DFT results

cubic Mg$_{3}$Al in #221 was studied in PBEsol, where its V/N equals 20.7 Å³/atom.

Within r2SCAN, Hf2ZrGeO8 in C222 is found to have a V/N of 13.1 Å³/atom.

Within PET-OMAD-S (machine-learned potential), B1 CsCl (under uniaxial strain of +1% in the [110] direction) is found to have a V/N of 41.0 Å³/atom. In experiments on unstrained CsCl (Fm-3m), the volume is 43.24 Å³/atom (diffraction).

Within HSE06, tetragonal BaHg$_{2}$PAs in #99 is found to have a calculated E$_{gap}$ of 0.00 eV.

Within PBEsol, cubic Tl$_{2}$MgZnH$_{6}$ in #225 ((110) biaxial strain, ε = +1.6%) is found to have a ΔE vs. the undeformed cell of 1.785 meV/atom and a ⟨σ$_{∥}$⟩ (tension positive) of 1.645 GPa.

tetragonal Pb$_{2}$ScVO$_{6}$ in #123 was studied in PBE (remark: doubtful: it includes the strain energy of another functional's geometry), where its formation energy equals -2.04 eV per atom.

Within PBE, monoclinic Li$_{6}$Hf$_{2}$O$_{7}$ in #15 (under uniaxial strain of -1.2% in the [100] direction) is found to have a distance from Hf to its farthest first-shell neighbor of 2.160 angstrom and a mean lateral strain ε$_{lat}$ of 0.284 %.

Within PBEsol, cubic Si in #206 is found to have a lowest optical-branch frequency at the BZ center (negative for an imaginary mode) of 148.3 1/cm.

monoclinic Cd$_{3}$SSe$_{2}$ in #8 (under uniaxial strain of -1% in the [001] direction) was studied in vdW-DF-C09, where its harmonic mean of the directional hole effective masses equals 0.260 m0.

rhombohedral BaHgF$_{4}$ in #166 was studied in HSE06@PBE, where its calculated E$_{gap}$ equals 4.29 eV.

Zn5S4Se in R3m (+1% uniaxial strain along [0001]) was studied in Stillinger-Weber (force field), where its ΔE vs. the undeformed cell equals 0.519 meV/atom and its σ (uniaxial, tension positive) equals 0.801 GPa.

trigonal La$_{3}$ScO$_{6}$ in #156 was studied in SevenNet-0 (machine-learned potential), where its lowest optical-branch frequency at the BZ center (negative for an imaginary mode) equals -36.00 1/cm.